Simulation summary

LiBaAs (space group P-6m2, No. 187) (-2.4% isotropic strain within the (0001) plane) was studied in r²SCAN, where its lowest zone-center optical phonon frequency (negative if imaginary) equals 85.68 cm-1.

Measurements on TiZrO4 (alloy, Pbcn) find a band gap of 3.65 eV (diffuse reflectance at room temperature). TiZrO4 (space group R-3m) was studied in PW91, where its computed minimum direct band gap equals 1.887 eV.

HfNbTi<sub>2</sub>O<sub>8</sub> (space group Cm, No. 8) was studied in GGA-PBEsol, where its formation energy from the elements equals -3.10 eV/atom.

TiSn3S8 (space group Pm) was studied in rev-vdW-DF2, where its computed band gap equals 0.00 eV.

A sheet of MgZnAsCl (+1% biaxial strain in its plane) was studied in PET-OMAD-S+D3(BJ) (machine-learned potential), where its total energy per atom referenced to zero strain equals 1.905 meV per atom and its mean normal membrane stress (tension positive) equals 0.900 N/m.

Ga2AlAsSb2 (space group P3m1) (+1% biaxial strain in the (0001) plane) was studied in GGA-PBEsol, where its a-axis length equals 4.278 Å, its unit cell dimension c equals 10.29 Å, its calculated density equals 4.937 g/cm³, its average nearest-neighbour interatomic distance equals 2.565 Å, its shortest bond length from Sb to its first coordination sphere equals 2.628 Å and its longest center-to-vertex distance in the Sb coordination polyhedron equals 2.649 Å.

Within DFT-LDA, fluorite-type cobalt disilicide (space group Fm-3m, No. 225) (+3% axial strain along [111] at fixed cross-section) is found to have a computed band gap of 0.00 eV.

Within GGA-PBEsol, Sc<sub>2</sub>YN<sub>3</sub> (space group P-3m1, No. 164) is found to have a density of states within about 0.4 eV of the Fermi energy of 0.041 states/eV per atom, a G<sub>H</sub> of 146.2 GPa, a polycrystalline Young's modulus (Hill) of 351.0 GPa, a c<sub>11</sub> of 385.7 GPa, a c<sub>12</sub> of 100.1 GPa and a c<sub>13</sub> of 96.16 GPa.

ordered ZnS<sub>0.5</sub>Te<sub>0.5</sub> (space group P3m1, No. 156) was studied in r²SCAN (remark: without LO-TO splitting), where its maximum zone-center phonon frequency (no LO-TO splitting) equals 299 cm-1.

Within r²SCAN, HfZr<sub>2</sub>GeO<sub>8</sub> (space group Amm2, No. 38) is found to have an atomic volume of 11.0 Å³/atom.

Within PBE+D3, CdPb<sub>3</sub>O<sub>4</sub> (space group P4mm, No. 99) (using the CdSn<sub>3</sub>O<sub>4</sub> cell parameters) is found to have a direction-averaged hole mass m<sub>h</sub> (harmonic mean) of 1.034 m0.

ordered ZnS<sub>0.875</sub>Te<sub>0.125</sub> (space group P3m1, No. 156) (uniaxially strained by +2.4% along [11-20]) was studied in GGA-PBEsol, where its a-axis length equals 3.846 Å, its unit cell dimension c equals 25.11 Å, its calculated density equals 4.445 g/cm³, its average nearest-neighbour interatomic distance equals 2.337 Å, its shortest bond length from Zn to its first coordination sphere equals 2.294 Å and its longest center-to-vertex distance in the Zn coordination polyhedron equals 2.615 Å.

RePdAgIn (space group F-43m, No. 216) was studied in r²SCAN, where its atomic volume equals 17.0 Å³/atom.

Within GGA-PBEsol, Ba<sub>2</sub>ZrTiO<sub>6</sub> (space group P4/mmm, No. 123) (under an applied pressure of 16 GPa) is found to have an effective mass of electrons of 0.54 m0.

Within PBE0@PBE, Ba2AlTaO6 (space group Fm-3m) is found to have a computed minimum direct band gap of 6.191 eV.

In the lab, unstrained HgSe (F-43m) shows a highest zone-centre phonon of 132 cm⁻¹ (far-infrared reflectivity). Within Stillinger-Weber (force field), tiemannite (mercury selenide) ((001)-plane biaxial strain: +4.5%, cell clamped out of plane) (remark: without LO-TO splitting) is found to have a maximum zone-center phonon frequency (no LO-TO splitting) of 199 cm-1.

MnFeNi<sub>2</sub> (space group Pmmm, No. 47) (-1% isotropic strain within the (100) plane) was studied in GGA-PBEsol, where its density of states within about 0.2 eV of the Fermi energy equals 0.944 states/eV per atom, its electron spin polarization in an energy window around E<sub>F</sub> equals -39.17 % and its maximum local spin moment equals 3.212 μ_B.

Within PBE+rVV10L, Pb3SiGe4 (space group P3m1) (-0.75% uniaxial strain along [1-100]) is found to have a density of states within about 0.2 eV of the Fermi energy of 0.159 states/eV per atom.

ordered NbAs<sub>0.5</sub>P<sub>0.5</sub> (space group Imm2, No. 44) (uniaxially strained by +3% along [010]) was studied in GGA-PBEsol, where its computed band gap equals 0.00 eV.

Na<sub>3</sub>In (space group I4/mmm, No. 139) (under an applied pressure of 6 GPa) was studied in WC, where its density of states within about 0.2 eV of the Fermi energy equals 0.459 states/eV per atom and its Fermi-surface average of v<sub>F</sub> equals 6.337 10⁵ m/s.

An atomically thin sheet of ZrSSe was studied in HSE (remark: doubtful), where its electron affinity χ equals 4.89 eV.

ordered In₀.₅Ga₀.₅AlS₃ (space group R3, No. 146) was studied in GGA-PBE, where its formation energy from the elements equals -0.76 eV/atom.

Within DFT-LDA, Mg<sub>2</sub>CdZnS<sub>4</sub> (space group Cm, No. 8) is found to have a computed minimum direct band gap of 2.222 eV.

HfSiC2 (space group P-4m2) was studied in GGA-PBEsol, where its atomic volume equals 12.9 Å³/atom.

InGa<sub>2</sub>AlSe<sub>4</sub> (space group P3m1, No. 156) (-1% isotropic strain within the (0001) plane) was studied in HSE06@PBE, where its computed band gap equals 1.57 eV.

MgGaAlO4 (space group Imma) was studied in HSE06@PBE, where its computed band gap equals 5.69 eV.

PbZnTe<sub>2</sub> (space group R-3m, No. 166) was studied in PET-OMAD-S (machine-learned potential), where its atomic volume equals 27.5 Å³/atom.

Within SevenNet-0 (machine-learned potential), ordered Sn<sub>0.4</sub>Si<sub>0.6</sub> (space group Cm, No. 8) (+1% isotropic strain within the (001) plane) (remark: without LO-TO splitting) is found to have a maximum zone-center phonon frequency (no LO-TO splitting) of 432 cm-1.

ordered CdSe<sub>0.5</sub>Te<sub>0.5</sub> (space group R-3m, No. 166) was studied in GGA-PBEsol, where its density of states within about 0.2 eV of the Fermi energy equals 0.297 states/eV per atom and its Fermi-surface average of v<sub>F</sub> equals 4.485 10⁵ m/s.

Within GGA-PBEsol, In5Ga3Te8 (space group C2) (+1.6% biaxial strain in the (100) plane) is found to have a longest center-to-vertex distance in the In coordination polyhedron of 3.257 Å and a lattice strain perpendicular to the (100) planes of -0.720 %.

WMoS4 (space group P-6m2) (+1% biaxial strain in the (0001) plane) was studied in PBE+D3(BJ), where its atomic volume equals 17.6 Å³/atom.

ScTi<sub>6</sub>Nb (space group P-6m2, No. 187) was studied in MACE-MPA-0 (machine-learned potential), where its c<sub>44</sub> equals 31.47 GPa.